strontium chromium oxide (Sr<sub>3</sub>Cr<sub>2</sub>O<sub>8</sub>) (space group No. 1) | r2SCAN+U | chromium 3d occupation number per atom: 3.9 | band center ε_3d − E<sub>VBM</sub> of occupied Cr states: -5.12 eV | oxygen 2p occupation number per atom: 5.0 | band center ε_2p − E<sub>VBM</sub> of occupied O states: -4.12 eV
cesium cobalt palladium selenide (Cs<sub>2</sub>Co<sub>2</sub>PdSe<sub>4</sub>) (space group No. 69) | r2SCAN+rVV10 | cell volume per atom: 26.8 Å^3/atom
CaPt2Ge2 (space group P4/nmm) | r2SCAN | ħω_p: 4.88 eV | rms Fermi velocity ⟨v_F²⟩^(1/2): 6.47 ×10⁵ m/s | figure of merit ρ<sub>0λ</sub>: 13.7 ×10⁻¹⁶ Ω m² | plasma frequency along the direction where it is lowest: 1.85 eV | ħω_p (max): 5.83 eV | ρ<sub>0λ</sub> along the best axis: 9.59 ×10⁻¹⁶ Ω m²
lanthanum platinum germanide (LaPt<sub>2</sub>Ge<sub>2</sub>) (space group No. 14) | r2SCAN | electric field gradient (EFG) V<sub>zz</sub> at lanthanum nuclei: -3.32 ×10²¹ V/m² | lanthanum electric field gradient (EFG) asymmetry parameter: 0.48 | modulus of the lanthanum nuclear quadrupole coupling e²Qq/h: 16.5 MHz | highest-frequency La NQR line: 3.46 MHz
CsCl-type TmAu (space group No. 221) | r2SCAN | C<sub>11</sub>: 152 GPa | C<sub>12</sub>: 80.8 GPa | C<sub>44</sub>: 40.6 GPa
rubidium potassium manganese fluoride (Rb<sub>2</sub>KMn<sub>2</sub>F<sub>7</sub>) (space group No. 139) | HSE06 | magnitude of the largest Mn magnetic moment within atomic spheres: 4.25 Bohr magnetons
intermetallic Ag<sub>5</sub>Au<sub>6</sub>In (space group No. 71) | r2SCAN | Ag 4d projected DOS at the Fermi level (states/eV per Ag atom): 0.047 | Au 5d projected DOS at the Fermi level (states/eV per Au atom): 0.091 | In 5s projected DOS at the Fermi level (states/eV per In atom): 0.15 | In 5p projected DOS at the Fermi level (states/eV per In atom): 0.52
Y2NbRu5Si2 (space group P4/mbm) | r2SCAN | Re ε<sub>r</sub> at 633 nm wavelength: 20 | ε″(633 nm): 21
RbTl2CrCl6 (space group P21/c) | r2SCAN+U+rVV10 | hole effective mass m<sub>h</sub>* at 3° from [001]: 2.4 m0 | hole effective mass along b: 5.4 m0 | effective mass of holes at 3° to the bc-plane normal: 18 m0
intermetallic Li<sub>17</sub>Ag<sub>3</sub>Sn<sub>6</sub> (space group No. 157) | r2SCAN | cell volume per atom: 18.3 Å^3/atom [lab value: volume 18.43 Å³/atom (223 K, diffraction)]
rubidium beryllium fluoride (RbBe<sub>2</sub>F<sub>5</sub>) (space group No. 5) | HSE06 | computed band gap E<sub>g</sub>: 9.60 eV
Sr2Ir2In (space group C2/c) | r2SCAN | ⟨q<sub>Bader</sub>⟩(Sr): 1.33 e | ⟨q<sub>Bader</sub>⟩(Ir): -1.38 e | ⟨q<sub>Bader</sub>⟩(In): 0.10 e